First-principles data

Task: estimate the LAK result for the (112̄0) facet of ordered AlAs₀.₅P₀.₅ [P3m1] (7.9 Å thin film).
Answer: calculated VBM–CBM gap 2.38 eV

Q: What does DFT (PBEsol) give for ordered W₀.₅Mo₀.₅O₃ [Pmma]?
A: The calculated VBM–CBM gap is 0.19 eV.

Q: What does DFT (r2SCAN) give for SiGe₃N₄O₂ [P1]?
A: The calculated VBM–CBM gap is 3.86 eV.

Q: What does HSE06@PBE give for the (001) facet of ordered Hf₀.₅Zr₀.₅O₂ [P2₁] (5.2 Å thin film)?
A: The calculated VBM–CBM gap is 4.40 eV.

Q: What does DFT (PBEsol) give for iron(III) sulfide (Fe₂S₃) [R3̄c]?
A: The calculated VBM–CBM gap is 0.00 eV.

Q: What does DFT (r2SCAN) give for Ag₂AuIn [F222]?
A: The calculated VBM–CBM gap is 0.00 eV.

When Cs2TiCl6 (Fm-3m) is measured, the optical gap is 2.54 eV (film, optical absorption onset).
Q: What does DFT (PBE) give for the (111) surface of Cs2TiCl6 [Fm-3m] (17.6 Å film)?
A: The calculated VBM–CBM gap is 2.31 eV.

Q: What does PBE0@PBE give for a (110) thin film of indium antimonide (InSb) (≈9 Å thick, Sb → As substitution at the outermost Sb sites)?
A: The calculated VBM–CBM gap is 1.79 eV.

Q: What does PBE+D4 give for CsCNO [Pnma]?
A: The calculated VBM–CBM gap is 4.63 eV.

Task: estimate the HSEsol result for CdHgSTe [P3m1].
Answer: calculated VBM–CBM gap 0.00 eV

Task: estimate the HSE06@PBE result for a (110) film of HgTe (about 12 Å thick).
Answer: calculated VBM–CBM gap 0.98 eV

Q: What does DFT (PBE) give for the (110) facet of Mn₂CoNi [P4/mmm] (4.0 Å thin film)?
A: The calculated VBM–CBM gap is 0.00 eV.

Q: What does PBE0@PBE give for Bi3AsAl4O12 [R3m]?
A: The calculated VBM–CBM gap is 4.89 eV.

Task: estimate the PW91 result for Sc5InN6 [C2/m].
Answer: calculated VBM–CBM gap 0.68 eV

Q: What does HSE06@PBE give for the (100) surface of SnSiO4 [Pmn21] (7.4 Å film)?
A: The calculated VBM–CBM gap is 2.24 eV.

Measurements on bulk ZrAl2 (P63/mmc) find a band gap of 0 eV (a metal, no gap).
Q: What does MS2 give for the (101̄0) facet of C14 zirconium dialuminide [P6₃/mmc] (4.6 Å thin film)?
A: The calculated VBM–CBM gap is 0.00 eV.

Task: estimate the DFT (PBEsol) result for Ga6AsSb5 [Cm].
Answer: calculated VBM–CBM gap 0.00 eV

Task: estimate the DFT (PBEsol) result for the (112̄0) facet of MgScAlO₄ [R3m] (8.1 Å thin film).
Answer: calculated VBM–CBM gap 3.65 eV

Task: estimate the HSE06@PBE result for Au2O3 [Fdd2].
Answer: calculated VBM–CBM gap 2.50 eV

Q: What does DFT (PBE) give for Zn₃SeTe₂ [F222]?
A: The calculated VBM–CBM gap is 0.92 eV.

In the lab, CdTe (P63mc) shows a band gap of 1.47 eV (film, UV-Vis absorption).
Task: estimate the hybrid DFT (HSE06) result for wurtzite cadmium telluride [P6₃mc].
Answer: calculated VBM–CBM gap 1.47 eV

Q: What does PBE0@PBE give for Li2TaNbO6 [R3]?
A: The calculated VBM–CBM gap is 6.13 eV.

Q: What does DFT (PBEsol) give for SnGe₂Se₃ [Cm]?
A: The calculated VBM–CBM gap is 0.25 eV.

Task: estimate the HSE06@PBE result for In3AlGa2N6 [Cm].
Answer: calculated VBM–CBM gap 1.62 eV